Benchmark for Ho2O2S (P-3m1)

Density. Calculations give 8.248 g/cm³ with DFT (PBEsol), 8.2 g/cm³ with r2SCAN+rVV10 and 8.15 g/cm³ with r2SCAN meta-GGA. Experiment gives 8.02 g/cm³ (X-ray).

Lattice constant a. Calculations give 3.745 Å with DFT (PBEsol). Measurements give 3.782 Å (La2O3 type) and 3.781 Å (powder XRD).

Lattice constant c. Calculations give 6.513 Å with DFT (PBEsol). Experiment gives 6.573 Å (powder XRD) and 6.58 Å (La2O3 type).